Calculated properties

Measurements on AlTaO4 (C2/m) find a volume of 11.73 Å³/atom (diffraction). Within PBEsol, AlTaO4 in P21 is found to have a V/N of 9.8 Å^3/atom.
orthorhombic SrPbZr₂O₆ in Pmm2 was studied in MACE-MPA-0 (machine-learned potential), where its V/N equals 15.1 Å^3/atom.
Within LDA, RbVCrO6 in Imma (at 2 GPa) is found to have a V/N of 12.4 Å^3/atom.
Within LDA, Cs2NaInCl6 in Fm-3m is found to have a V/N of 26.9 Å^3/atom.
monoclinic Zn₃HgS₂Se₂ in Cm was studied in PET-OMat-S (machine-learned potential), where its V/N equals 23.5 Å^3/atom.
trigonal WMo₃Se₂Te₆ in P3m1 was studied in rev-vdW-DF2, where its V/N equals 24.1 Å^3/atom.
Within GFN1-xTB (tight binding), WSe3 in P4/ncc (-3% biaxial strain in the (001) plane) is found to have a V/N of 26.3 Å^3/atom.
Within PBEsol, cubic NbP in Fm-3m is found to have a V/N of 15.8 Å^3/atom.